First-principles data

yttrium scandium aluminum garnet in Ia-3d was studied in PBEsol, where its energy of formation equals -3.47 eV/atom. Within BLYP, Nb3Au in Pm-3n is found to have a longitudinal speed of sound of 4.61 km/s, a transverse speed of sound of 2.08 km/s and a Debye temperature of 252 K. When it is measured, the Debye temperature is 280 K (A15, calorimetric). Sr2ZnSn2OS6 in P-42_1m was studied in HSEsol, where its energy of formation equals -1.36 eV/atom. SrGa2S4 in Fddd was studied in HSEsol, where its electronic permittivity equals 4.84. Within r²SCAN, at 300 K with vibrations, titanium tin carbide MAX phase is found to have a volume of 15.0 Å³/atom. tetragonal scheelite BVO was studied in r2SCAN, where its lattice constant a equals 5.123 Å and its lattice constant c equals 11.625 Å. In the lab, BiVO4 (I41/a) shows a = 5.147, c = 11.722 Å (tetragonal scheelite type). Within rev-vdW-DF2, orthorhombic CaCl2 in Pnnm is found to have an energy of formation of -2.61 eV/atom. Measurements on it find a formation enthalpy of -795.4 kJ/mol (298 K). Within HSE06, changed by as much as spin-orbit coupling changes the semilocal one, chalcopyrite copper indium telluride (geometry optimized at the r²SCAN+rVV10 level) is found to have a computed band gap of 0.84 eV. In experiments on CuInTe2 (I-42d), the band gap is 1.06 eV. Within B3LYP, cesium hydroxide in Cmc2_1 is found to have a computed least direct gap of 4.05 eV. Ni3V2O8 in Cmce was studied in PBE, where its lattice constant a equals 5.922 Å, its lattice constant b equals 11.477 Å and its lattice constant c equals 8.259 Å. Experiment gives it a = 5.936, b = 11.42, c = 8.24 Å (on the paper's own axes). Within vdW-DF-cx, calcium hexaboride in Pm-3m is found to have a bulk modulus of 150 GPa. In the lab, it shows a bulk modulus of 170 GPa (powder, synchrotron XRD in a diamond anvil cell at room temperature). trigonal tellurium was studied in AM05, where its volume equals 32.5 Å³/atom. As measured, Te (P3121) has a volume of 34.00 Å³/atom (diffraction).